First-principles data

Crystal, Space group, System, experimental value, Method, Remark, Result
Ge5Si, #156, "In(Si) defect, site fraction 1/4", -, PBE+D3(BJ), doubtful: it includes the strain energy of another functional's geometry, substitution energy 0.73 eV
tetragonal YOF, P4/nmm, "(100) surface, 5.7 Å film", -, HSE06@PBE, -, electron affinity 1.13 eV
tantalum tungsten selenide (TaWSe4), #187, "Sb(Se) defect (next to 3 W), site fraction 1/16", -, PBEsol, doubtful: it includes the strain energy of another functional's geometry, substitution energy 2.16 eV
tantalum nitride (TaN), #194, "(10-10) face, 7.6 Å thick", "TaN (phase not stated): work function = 4.3 eV (film, approximate, gate metal)", r2SCAN, -, work function 4.41 eV
silver indium sulfide (AgInS2), #156, "(11-20) face, 6.1 Å thick", -, PBEsol, -, mean distance to the nearest neighbour 2.425 Å; distance between the film's outermost nuclei 4.811 Å; shortest distance between two atoms 2.351 Å
HfSSe, #156, +1.5% biaxial strain in the (0001) plane, -, HSEsol, -, calculated widest gap near the Fermi level 1.366 eV; calculated gap between filled and empty levels 1.366 eV
zirconium telluride (ZrTe2), #164, -, "formation enthalpy = -294.1 kJ/mol, or -1.016 eV/atom (powder, 298.15 K, fluorine combustion calorimetry)", r2SCAN+D3(BJ)+SOC, doubtful: it includes the strain energy of another functional's geometry, energy of formation -1.04 eV/atom
Y2GeSiO7, #8, "neutral Vac(O) defect (site 5 of 5), relative to the pure elements, supercell of 33 atoms", -, SevenNet-0 (machine-learned potential), -, defect formation energy 6.47 eV
BiSc2N3, Immm, "(010) surface, 4.8 Å film", -, PBE, -, surface energy 0.31 J/m2
Sn4Se7S, #160, -, -, PBE, -, density 5.291 g/cm³; mean distance to the nearest neighbour 2.707 Å; lattice constant a 7.744 Å; lattice constant c 19.21 Å; mean distance from S to its 3 nearest neighbours 2.631 Å; mean distance from Se to its 3 nearest neighbours 2.748 Å
indium gallium selenide (InGaSe2), #123, "(110) face, 8.5 Å thick", -, PET-MAD-S 1.6 (machine-learned potential), -, surface energy 0.32 J/m2
lithium gallium sulfide (LiGaS2), #156, "(11-20) face, 11.4 Å thick", -, PBEsol, -, ionization energy 5.86 eV
vanadium niobium carbide (VNbC2), #166, "(10-10) face, 3.6 Å thick", -, PBEsol, doubtful: it includes the strain energy of another functional's geometry, surface energy 3.05 J/m2
W2Ta2GeSi7, #8, "As(Ge) defect, site fraction 1/4", -, r2SCAN+D3(BJ)-ATM, doubtful: it includes the strain energy of another functional's geometry, substitution energy -0.26 eV
GaAl2P2As, P3m1, -, -, HSE06, -, calculated widest gap near the Fermi level 1.887 eV; calculated gap between filled and empty levels 1.887 eV
ruthenium oxide (RuO2), #136, "neutral Vac(O) defect, calculated in a cell of 24 atoms", -, LDA, -, density of states within about 0.4 eV of the Fermi level 0.686 states/eV per atom